We ran PBEsol on Ca2AuO2Cl in R-3m, no. 166 (biaxial ε∥ = +1%, (0001) plane) and found that its average volume per atom is 18.8 Å³/atom.
When YSc2GaN4 in P1, no. 1 (P1 ordered phase, 50% dissimilar pairs) is calculated with r2SCAN, the average volume per atom is 11.9 Å³/atom.
When In2Ga2STe5 in Cm, no. 8 is calculated with r2SCAN, the average volume per atom is 33.0 Å³/atom.
When CuB2GeO6 in R-3, no. 148 is calculated with MACE-MPA-0 (machine-learned potential), the average volume per atom is 9.0 Å³/atom.
We ran r2SCAN on AgIn3N2Se2 in P-4m2, no. 115 and found that its average volume per atom is 21.0 Å³/atom.
When IrTeF in P3m1, no. 156 is calculated with r²SCAN+D3(BJ), the average volume per atom is 18.5 Å³/atom.
When SiO2 in P6_222, no. 180 (ε_[0001] = +1.6%, uniaxial) is calculated with r2SCAN, the average volume per atom is 13.7 Å³/atom. In the lab, unstrained SiO2 (P6222) shows a volume of 13.23 Å³/atom (diffraction).
When ScNbCoSi2 in C2/m, no. 12 is calculated with PET-OMat-S (machine-learned potential), the average volume per atom is 15.0 Å³/atom.
We ran PET-OMAD-S+D3(BJ) (machine-learned potential) on MgHgZn2TeSe3 in Cc, no. 9 and found that its average volume per atom is 25.3 Å³/atom.
When MgMnRu4Ga2 in P4/mmm, no. 123 (at 2.5 GPa) is calculated with PBEsol, the average volume per atom is 13.3 Å³/atom.
When TiMo2NiSi4 in Pm is calculated with PBEsol, the average volume per atom is 13.5 Å³/atom.
We ran SevenNet-0 (machine-learned potential) on CuCrTe2 in R-3m, no. 166 (at 2 GPa) and found that its average volume per atom is 25.3 Å³/atom.
When MoPt5 in P-62m, no. 189 is calculated with TM, the average volume per atom is 15.1 Å³/atom.
We ran HSE06 on L12 TiPd3 (biaxial ε∥ = -1.2%, (111) plane) and found that its average volume per atom is 14.4 Å³/atom. Experimentally, unstrained TiPd3 (Pm-3m) has a volume of 13.94 Å³/atom (diffraction).
We ran PET-OMat-S (machine-learned potential) on NaC in P-6m2, no. 187 and found that its average volume per atom is 13.6 Å³/atom. In experiments on NaC (I41/acd), the volume is 18.12 Å³/atom (diffraction).
We ran rMS-RPBEl on Ba2PdTe in R-3m and found that its average volume per atom is 40.6 Å³/atom.